First-principles data

* ordered Cd0.25Zn0.75S (P-43m), Sb substitutional on Cd, site fraction 1/4: DFT-PBEsol largest spin moment on one atom 0.181 μB
* alpha-GeSe (Pnma): HSE06@PBE calculated smallest direct gap 1.437 eV [measured: smallest direct gap = 1.21 eV (orthorhombic layered, 300 K, photoreflectance)]
* Zr6CN5 (C2/m): SevenNet-0 (machine-learned potential) volume 12.4 Å³ per atom
* 1T-rhodium ditelluride, (10-10) surface, 6.8 Å slab: DFT-PBE (remark: doubtful: it includes the strain energy of another functional's geometry) surface energy 0.57 J/m²